Computed values

Within r²SCAN, trigonal Li4N7Y2Zr3 (P-3m1) is found to have an elastic shear modulus of 129 GPa and a Young modulus of 305 GPa.
α-AgGaO2 (R-3m) was studied in HSE06, where its calculated energy band gap equals 2.0 eV. In the lab, AgGaO2 (R-3m) shows an optical gap of 2.4 eV (powder, optical onset).
Within r²SCAN, cubic CoGe2 (Fm-3m) is found to have an elastic shear modulus of 40 GPa and a Young modulus of 111 GPa.
triclinic AlGe6Li (P-1) was studied in r²SCAN+rVV10, where its volume per atom equals 21 Å^3/atom.
Within r²SCAN, rhombohedral Cs6Ge6Tl6Zn (R-3) is found to have an elastic shear modulus of 4 GPa and a Young modulus of 11 GPa.
rhombohedral N2NbY (R3m) was studied in r²SCAN, where its phononic thermal conductivity κph parallel to the crystallographic a axis at 300 K from the BTE at the r2SCAN level equals 60.14 W/m-K, its lattice thermal cond. κ_latt ∥ b (T = 300 K, r2SCAN, Boltzmann eq.) equals 60.14 W/m-K, its lattice thermal conductivity along the c axis at 300 K (BTE, r2SCAN) equals 40.59 W/m-K, its phonon mean free path at 50% cumulative lattice thermal conductivity at 300 K (BTE, r2SCAN) equals 80.5 nm, its isotopically pure average lattice thermal conductivity at 300 K (r2SCAN, BTE) equals 53.64 W/m-K and its fractional four-phonon contribution to the inverse lifetime of heat-carrying phonons at 300 K from Boltzmann transport theory at the r2SCAN level equals 3.0 %.
Within r²SCAN+U, VO (Pmmn) is found to have a volume per atom of 10 Å^3/atom. Measurements on VO (Fm-3m) find a volume of 8.57 Å³/atom (diffraction).
Within r²SCAN, RbKBi2O6 (Fm-3m) is found to have an RMS Fermi velocity vF,rms of 2.62 10⁵ m/s, a plasma frequency along the a axis of 2.45 eV, an ωp (E ∥ b) of 2.45 eV and a Drude plasma frequency for E ∥ c of 2.45 eV.
tetragonal zircon BiVO4 (I41/amd) was studied in a fit to the RPA's screening (on r²SCAN's bands), where its inverse screening length equals 1.31 Å⁻¹.
Within r²SCAN+rVV10, trigonal CsPbSb (P3m1) is found to have an enthalpy of formation of -0.4 eV/atom.
triclinic O8SbTlW2 (P-1) was studied in r²SCAN, where its elastic shear modulus equals 16 GPa and its Young modulus equals 41 GPa.
Within strained cells' stresses (r²SCAN), BiAsO4 (I41/a) (temperature: 900, bands: hse06, carriers: electrons, doping: 19) is found to have a longitudinal modulus CL as entered in AMSET of 200 GPa.